First-principles data

[r2SCAN] AlGa4NP4 [P1]: reciprocal of the direction-averaged inverse hole effective mass = 0.325 mₑ
[r2SCAN+D3(BJ)] C5H4N2O2 [P2_1/m]: a-axis length = 5.935 Å, unit-cell edge length c = 7.423 Å, D_calc = 1.667 g cm⁻³, average nearest-neighbor distance = 1.155 Å, β (conventional cell) = 111.4 deg, shortest C–X distance (X in the first shell) = 1.079 Å; vs measured: a = 6.008, b = 6.352, c = 7.483 Å (single crystal, 293 K, single-crystal X-ray diffraction, on the paper's own axes)
[GFN1-xTB (tight binding)] In7P4As3 [R3m], R3m order with 29% unlike pairs: volume per atom = 27.2 Å3/atom
[SOGGA11-X] In2Ga3As4Sb [R3m]: calculated energy band gap = 1.54 eV
[PBEsol] ordered Mg0.5Cd0.5CN2 [R-3m], on the lattice of MgZnC2N4: reciprocal of the direction-averaged inverse hole effective mass = 1.032 mₑ, elastic stiffness c11 = 183.1 GPa, elastic stiffness c12 = 104.5 GPa, elastic stiffness c13 = 150.1 GPa, elastic stiffness c33 = 442.4 GPa
[HSE06] As1 V1 [I4_1md]: volume per atom = 14.5 Å3/atom
[MACE-MPA-0 (machine-learned potential)] Eu1 Mg5 [F-43m]: K0 = 31 GPa
[PBEsol] Zr2MoSi2 [C2/m]: density of states within about 0.2 eV of the Fermi energy = 0.512 states/eV per atom, G_Hill = 89.06 GPa, Hill Young's modulus EH = 225.8 GPa, ν (Hill average) = 0.267, polycrystalline longitudinal elastic wave velocity vl = 6.578 km s⁻¹, transverse acoustic velocity vT in polycrystalline form = 3.706 km s⁻¹
[SevenNet-l3i5+D3(BJ) (machine-learned potential)] Ca4 O6 Pd1 [R-3c]: volume per atom = 12.7 Å3/atom
[HSEsol] Au4 Cd3 Hf2 [P-3m1]: density of states within about 0.2 eV of the Fermi energy = 0.323 states/eV per atom
[HSE06] Si4SO7 [R3] (remark: doubtful: it includes the strain energy of another functional's geometry): formation energy = -1.92 eV atom⁻¹
[r2SCAN+D3(BJ)] Cu1 I6 Ru1 [C2/m]: formation energy = -0.34 eV atom⁻¹